Simulation summary

SrCaCd$_{2}$O$_{4}$ (I4/mmm) was studied in AM05, where its theoretical bandgap energy equals 0.00 eV.

YSO (Cm) was studied in HSE06, where its theoretical bandgap energy equals 3.64 eV.

In experiments on ZnTe (F-43m), the Poisson's ratio is 0.3 (isotropic average of measured elastic constants) and the longitudinal speed of sound is 3.8 km/s (298 K). In experiments on ZnTe (cubic, F-43m), the Debye temperature is 225 K (single crystal). ZnTe (P6$_{4}$22) was studied in r2SCAN, where its single-crystal elastic constant C33 equals 97.86 GPa, its single-crystal elastic constant C44 equals 32.15 GPa, its Poisson's ratio (Hill) equals 0.261, its v$_{L}$ (polycrystal) equals 3.914 km/s, its speed of sound (shear waves, polycrystal) equals 2.225 km/s and its Debye characteristic temperature from elastic data equals 249.5 K.

Within AM05, Mg$_{4}$ZnSeTe$_{4}$ (R3m) (remark: doubtful: it includes the strain energy of another functional's geometry) is found to have a formation energy from the elements of -0.76 eV atom⁻¹.

GeRuSi (Pnma) was studied in r2SCAN, where its volume equals 14.8 Å³/atom.

Within HISS, HfMnAu$_{6}$ (C2/m) ([010] axis strained uniaxially by +1.2%) is found to have a net spin moment of 0.59 μB per atom.

TiCuAg3Al (Amm2) was studied in revTPSS, where its average DOS within approximately ±0.2 eV of the Fermi level equals 0.366 states/eV per atom.

Mg2In3MnS8 (R-3m) was studied in MGGAC, where its spectral reflectance at 589 nm equals 13.75 %, its refractive index at 589 nm equals 2.129, its extinction coefficient at 589 nm equals 0.288, its refractive index at 193 nm equals 2.623 and its extinction coefficient at 193 nm equals 1.442.

Ba4Pd4Li3CdZn4 (R3m) was studied in HSE06, where its average DOS within approximately ±0.4 eV of the Fermi level equals 0.467 states/eV per atom.

Within RS-DDH, BiMoN$_{3}$ (Ama2) ([100] axis strained uniaxially by +2%) is found to have a theoretical direct gap E$_{g}$,dir of 1.590 eV.

Within HSE12s, Bi$_{2}$O$_{2}$Te (I4/mmm) is found to have a theoretical direct gap E$_{g}$,dir of 1.698 eV.

Within HSE06, SmNiRuGe$_{2}$ (I-4m2) (at a pressure of 4.5 GPa) is found to have a volume of 17.1 Å³/atom.

Within PBEsol, YGaCO (R-3m) (on the lattice of YAlCO) is found to have a single-crystal elastic constant C33 of 265.6 GPa, a single-crystal elastic constant C44 of 90.48 GPa, a Poisson's ratio (Hill) of 0.253, a v$_{L}$ (polycrystal) of 7.184 km/s, a speed of sound (shear waves, polycrystal) of 4.132 km/s and a Debye characteristic temperature from elastic data of 578.4 K.

NiAl$_{4}$ (P3$_{1}$21) was studied in HSE06, where its average DOS within approximately ±0.4 eV of the Fermi level equals 0.288 states/eV per atom.

Hf$_{2}$SnV$_{2}$Se$_{10}$ (P-3m1) was studied in rVV10, where its formation energy from the elements equals -0.78 eV atom⁻¹.

AuAgPd6In4 (P3m1) (on the lattice of AuAgCu6In4) was studied in PBEsol, where its average DOS within approximately ±0.4 eV of the Fermi level equals 0.334 states/eV per atom.

Within PBEsol, Mo$_{2}$AlCo$_{5}$ (Amm2) is found to have a volume of 11.6 Å³/atom.

Within HSE06, Ir5Ni (Cmmm) (remark: doubtful: it includes the strain energy of another functional's geometry) is found to have a formation energy from the elements of 0.10 eV atom⁻¹.

MnNb$_{2}$O$_{6}$ (P4$_{2}$/mnm) was studied in PBEsol+SOC, where its largest local magnetic moment (spin contribution) equals 4.342 Bohr magnetons and its largest orbital moment magnitude on any atom equals 0.003 Bohr magnetons.

Ta$_{5}$Al (Cmmm) (+2.25% strain along the [010] axis, no transverse cell relaxation) was studied in r2SCAN, where its average DOS within approximately ±0.2 eV of the Fermi level equals 0.964 states/eV per atom, its energy relative to the unstrained structure equals 7.396 meV atom⁻¹ and its axial stress under uniaxial loading (tensile positive) equals 5.995 GPa.

RbKAgP (P2$_{1}$/m) was studied in SevenNet-l3i5 (machine-learned potential), where its modulus of rigidity (Hill average) equals 6.90 GPa, its polycrystalline Young's modulus (Hill) equals 18.13 GPa, its Poisson's ratio (Hill) equals 0.315, its v$_{L}$ (polycrystal) equals 2.698 km/s, its speed of sound (shear waves, polycrystal) equals 1.402 km/s and its Debye characteristic temperature from elastic data equals 148.4 K.

LaAgO (P4/nmm) was studied in r2SCAN, where its lattice parameter a equals 4.037 Å, its unit-cell edge length c equals 7.846 Å, its D$_{calc}$ equals 6.825 g/cm³ and its mean nearest-neighbour distance equals 2.585 Å.

Within PBEsol, PbZrO$_{3}$ (P2$_{1}$/m) ([010] axis strained uniaxially by -2.4%) is found to have a theoretical bandgap energy of 2.69 eV.

Within HISS, VNiSb (P63/mmc) is found to have a theoretical bandgap energy of 0.00 eV.